Computed values

## diamond-cubic Ge in Fd-3m
AM05 results
calculated band gap: 0.00 eV

## tetragonal CuBr in P4/nmm, tetragonal, at the lattice parameters of CuI
HSE06 hybrid DFT results
calculated band gap: 1.75 eV
experimental value: unstrained CuBr (zincblende, F-43m): band gap = 3.0 eV (direct, approximate)

## trigonal PbHgS$_2$ in P3m1, trigonal
r2SCAN meta-GGA results
calculated band gap: 0.00 eV

## tetragonal Pb$_2$HfSnO$_6$ in P4mm, tetragonal, pressure: 10 GPa
DFT (PBE) results
calculated band gap: 2.56 eV

## tetragonal KLaMn$_2$O$_6$ in P4/mmm, tetragonal, antiferromagnetic order between adjacent (001) planes
DFT (PBEsol) results
remark: doubtful: the gap is so narrow that the bands may be crossed or inverted
calculated band gap: 0.05 eV

## trigonal SrAs$_2$O$_6$ in P-31m, trigonal
HSE06@PBE results
calculated band gap: 5.31 eV

## trigonal SiGe in P3m1, trigonal, pressure: 4 GPa
HSE06 hybrid DFT results
remark: doubtful: the k-points may have missed a band edge, or a crossing of bands
calculated band gap: 0.81 eV
experimental value: Si0.5Ge0.5 (alloy, amorphous): optical gap = 1.45 eV (film, hydrogenated a-Si,Ge:H, about 50 at.% Ge, glow discharge, Tauc plot)

## hexagonal InAlO$_3$ in P6$_3$/mmc, hexagonal, ε_[0001] = -0.5%, uniaxial
PBEsol0 results
calculated band gap: 4.65 eV

## tetragonal YOI in P4/nmm, tetragonal
HSE06 hybrid DFT results
calculated band gap: 4.36 eV

## monoclinic Mg$_4$ZrSnO$_8$ in P2/m, monoclinic
r2SCAN meta-GGA results
calculated band gap: 4.28 eV

## tetragonal WSeO$_6$ in P4cc, tetragonal
PW91 results
calculated band gap: 0.00 eV

## rhombohedral In$_6$AlAs$_4$Sb$_3$ in R3m, rhombohedral
DFT (PBE) results
calculated band gap: 0.00 eV

## BaBiO2Cl in Cmcm, -1% biaxial strain in the (001) plane
HSEsol results
calculated band gap: 4.40 eV
experimental value: unstrained BaBiO2Cl (Cmcm): band gap = 3.71 eV (powder, UV-vis diffuse reflectance)

## trigonal HgZn$_3$S$_4$ in P3m1, trigonal, (10-10) biaxial strain, ε$_∥$ = +2%, ε$_⊥$ = 0
PBE0@PBE results
calculated band gap: 2.46 eV

## cubic perovskite AgNbO$_3$
PBEsol+SOC results
calculated band gap: 1.33 eV
experimental value: AgNbO3 (phase not stated): band gap = 2.7 eV

## orthorhombic NaLaZr$_2$O$_6$ in Imm2, orthorhombic
PBE0@PBE results
calculated band gap: 6.33 eV

## monoclinic Ga$_3$Al$_3$N$_4$P$_2$ in Cm, monoclinic
vdW-DF-C09 results
calculated band gap: 0.00 eV

## ReMoS$_4$, nanosheet, in-plane uniaxial ε = +0.8%, ⊥ shortest lattice translation
DFT (PBEsol) results
calculated band gap: 0.00 eV

## tetragonal GeSn$_2$N$_4$ in I-42d, tetragonal
r²SCAN+rVV10 results
calculated band gap: 1.02 eV

## A15 V3Ga in Pm-3n, +3.6% shear strain between [001] and [110]
DFT (PBE) results
calculated band gap: 0.00 eV
experimental value: unstrained V3Ga (Pm-3n): band gap = 0 eV (a metal, no gap)

## orthorhombic Mg$_2$CdZnO$_4$ in Imm2, orthorhombic
DFT (PBE) results
calculated band gap: 0.66 eV

## trigonal Al$_3$B$_3$N$_5$P in P3m1, trigonal
PBE+D3(BJ) results
calculated band gap: 1.18 eV

## cubic perovskite RbZnF$_3$ in Pm-3m, cubic
GW (G0W0 from PBEsol) results
calculated band gap: 7.41 eV

## tetragonal perovskite BaTiO$_3$, +1% (110) biaxial strain
GW (G0W0 from PBE) results
calculated band gap: 3.31 eV
experimental value: BaTiO3 (P4mm): band gap = 3.3 eV (n-type)